With hybrid DFT (HSE06), we obtain for hexagonal zinc(II) selenide (P6₃mc) (on the lattice of ZnS) a calculated minimum direct band gap of 3.164 eV. As measured, unstrained ZnSe (F-43m) has a band gap of 2.82 eV.
Calculations on tetragonal HfNi₂P₂ (I4/mmm) with HSEsol yield an average DOS within approximately ±0.2 eV of the Fermi level of 0.159 states/eV per atom, a shear modulus (VRH average) of 82.18 GPa, a Hill Young's modulus E_H of 219.0 GPa, an elastic modulus C11 of 337.6 GPa, an elastic modulus C12 of 105.6 GPa and an elastic modulus C13 of 189.6 GPa.
Calculations on rhombohedral AuClCs₂ (R3̄m) with WC (remark: doubtful) yield a m_h* (harmonic average over directions) of 3.167 m0.
With DFT (r2SCAN), we obtain for SrAu2Al2 (I4/mmm) a basal-plane ρ_e-ph at 300 K of 13.39 μΩ cm, a c-axis electron-phonon resistivity at 300 K of 28.04 μΩ cm, an EPC constant λ of 0.504 and an average distance an electron travels between collisions at 300 K of 7.688 nm.
With MACE-MPA-0 (machine-learned potential), we obtain for rhombohedral Cu₂SbSn (R3̄m) an elastic modulus C11 of 89.20 GPa, an elastic modulus C12 of 59.48 GPa, an elastic modulus C13 of 63.15 GPa, an elastic modulus C33 of 69.00 GPa and an elastic modulus C44 of 19.52 GPa.
Calculations on orthorhombic beryllium silicon nitride (Pna2₁) (+1.6% biaxial strain in the (001) plane) with evGW0@r2SCAN yield a calculated minimum direct band gap of 7.272 eV.
Calculations on monoclinic PdSn₃Sr₂ (Cm) with BEEF-vdW yield a ΔE_f of -0.61 eV atom⁻¹.
With r2SCAN+D3(BJ), we obtain for HgCd5S3Se3 (P3m1) a V/N of 26.8 Å3/atom.
With PET-OMat-S (machine-learned potential), we obtain for cubic BiMn₄Pd₄Sb₃ (P4̄3m) a ΔE_f of -0.22 eV atom⁻¹.
Calculations on monoclinic AgCoTe₄ (P2/m) (at 1 GPa) with DFT (PBEsol) (remark: without LO-TO splitting) yield a highest Γ-point phonon frequency of 246 cm⁻¹.
Calculations on C40 vanadium disilicide (P6₂22) with SevenNet-l3i5 (machine-learned potential) (remark: without LO-TO splitting) yield a highest Γ-point phonon frequency of 397 cm⁻¹.
Calculations on ZrTiTe6 (Pm) with hybrid DFT (HSE06) yield an average DOS within approximately ±0.2 eV of the Fermi level of 0.244 states/eV per atom.
With hybrid DFT (HSE06), we obtain for YRu (P63/mmc) a calculated energy band gap of 0.00 eV.
Calculations on BaNiS3 (P63/mmc) with PET-OMAD-S (machine-learned potential) yield a V/N of 20.3 Å3/atom.
Calculations on cubic Hg₃MgS₄ (P4̄3m) with DFT (r2SCAN) yield a conduction-band effective mass of 0.10 m0.
Calculations on tetragonal MoNiTi (I4mm) with DFT (PBEsol) (remark: without LO-TO splitting) yield a highest Γ-point phonon frequency of 263 cm⁻¹.
Calculations on monoclinic Cd₂Hg₃S₆Zn (Cm) with DFT (PBEsol) yield a shear modulus (VRH average) of 18.09 GPa, a Hill Young's modulus E_H of 49.49 GPa, a Poisson's ratio (Hill) of 0.368, a v_L (polycrystal) of 3.722 km/s, an aggregate shear-wave velocity V_S of 1.702 km/s and a Debye temperature (elastic) of 197.9 K.
Calculations on tetragonal GaI₄Li₂Na (I4/mmm) with DFT (r2SCAN) yield a m_h* (harmonic average over directions) of 0.284 m0 and a highest zone-center phonon frequency of the computed cell of 155.0 cm⁻¹.
With DD-r2SCANH, we obtain for monoclinic bismuth orthovanadate (C2) a strong optical absorption onset E_onset at 10 μm⁻¹ of 5.767 eV, a reflectance R at λ = 589 nm of 12.14 %, a real refractive index (589 nm) of 2.069, an extinction coefficient at 589 nm of 0.000, a real refractive index (193 nm) of 2.777 and an extinction coefficient at 193 nm of 1.039. In experiments on BiVO4 (phase not stated), the refractive index is 2.45 (at 670 nm, mean index).
Calculations on monoclinic C₂TaTi₂ (C2/c) with DFT (r2SCAN) yield a lattice parameter along the a axis of 5.322 angstrom, a b lattice parameter of 9.255 angstrom, a lattice constant c of 5.339 angstrom, a crystallographic density D_x of 8.015 g cm⁻³, a ⟨d_NN⟩ of 2.123 angstrom and a conventional unit cell angle β of 108.6 deg.
With DFT (PBEsol), we obtain for rhombohedral CdMgSe₅Zn₃ (R3m) (remark: doubtful) a direction-averaged optical dielectric constant of 6.924, a lattice thermal conductivity at 300 K, averaged over x, y and z of 5.503 W/m·K, a κ_ph(300 K) perpendicular to the c axis of 6.678 W/m·K, a lattice thermal conductivity κ_L along c at 300 K of 3.154 W/m·K, an isotopically pure lattice thermal conductivity κ_pure at 300 K, averaged over x, y and z of 5.695 W/m·K and a polarization-averaged long-wavelength refractive index of 2.631.
With DFT (PBEsol), we obtain for gamma-GeSe₄Sr₂ a V/N of 28.2 Å3/atom. Experimentally, it has a volume of 28.70 Å³/atom (diffraction).
With DFT (PBEsol), we obtain for cubic CaF₆Rb₂Zn (Fm3̄m) (remark: without LO-TO splitting) a highest Γ-point phonon frequency of 491 cm⁻¹.
Calculations on Pd2GeSi (P4mm) with rSCAN yield an average DOS within approximately ±0.2 eV of the Fermi level of 0.239 states/eV per atom.
With PET-OMAD-S (machine-learned potential), we obtain for rhombohedral CaPt₃SrZn (R3m) (at 15 GPa) (remark: without LO-TO splitting) a highest Γ-point phonon frequency of 295 cm⁻¹.
Calculations on tetragonal Mg₂SSe (P4/nmm) (2 + 2 superlattice) with DD-RSH-CAM yield a calculated energy band gap of 3.43 eV.
With HSE06+D3(BJ), we obtain for monoclinic In₂S₃Sb₂Se₂Te (Pm) a ΔE_f of -0.32 eV atom⁻¹.
Calculations on hexagonal AlPt₂Sc (P6₃/mmc) with PET-OMat-S (machine-learned potential) yield a V/N of 17.3 Å3/atom.
With DFT (PBEsol), we obtain for rhombohedral Br₆GeK₂Pb (R3) (remark: without LO-TO splitting) a highest Γ-point phonon frequency of 153 cm⁻¹.
With MS-B86bl, we obtain for cubic AsBaO₆SrY (F4̄3m) (remark: doubtful) a m_h* (harmonic average over directions) of 1.408 m0.
With optB88-vdW, we obtain for hexagonal scandium monosulfide (P6₃/mmc) a lowest ω_opt(Γ) (< 0 if imaginary) of 205.1 cm⁻¹.
Calculations on LaHgSbO (P4/nmm) with DFT (r2SCAN) yield a V/N of 23.3 Å3/atom.